When ThCu2P2 (thorium copper phosphide) (space group Pnma) is calculated with r2SCAN, the net spin moment is 0.00 μB/atom.

When CuCd2O3 (space group Immm) is calculated with r2SCAN, the formation energy is -1.00 eV per atom.

When KTlO2 (potassium thallium oxide) (space group I4/mcm) is calculated with HSE06, the computed VBM–CBM gap is 2.10 eV.

When HgZn3CrCl8 (mercury zinc chromium chloride) (space group C2) is calculated with r2SCAN+U, the cell volume per atom is 24.8 Å³/atom.

When Rb2PbPdF6 (rubidium lead palladium fluoride) (space group Fm-3m) is calculated with r2SCAN, the cell volume per atom is 18.8 Å³/atom.

We ran r2SCAN on Hf4Os3Si (hafnium osmium silicide) (space group Im-3m) and found that its cell volume per atom is 17.2 Å³/atom.

We ran HSE06 on Hf7O8N4 (space group P1) and found that its computed smallest direct band-gap energy E_g,dir is 4.69 eV.

We ran r2SCAN on SOCl3 (space group P1) and found that its formation energy is -0.51 eV per atom.

When CsFeTiO4 (cesium iron titanium oxide) (space group C2) is calculated with r2SCAN+U, the net spin moment is 0.00 μB/atom.

When Li2CO3 (C2/c) is measured, the bulk modulus is 31.5 GPa (powder, high-pressure neutron diffraction). When Li2CO3 (space group C2) is calculated with r2SCAN+rVV10, the B_0 is 63 GPa.

We ran r2SCAN+U on Ni3Pt2O8 (space group C2/m) and found that its calculated density is 7.68 g/cm3 and its E_compound − E_competing phases is 52 meV atom⁻¹.

When Cs2SrPbI6 (space group P4/mmm) is calculated with HSEsol, the formation energy is -1.44 eV per atom.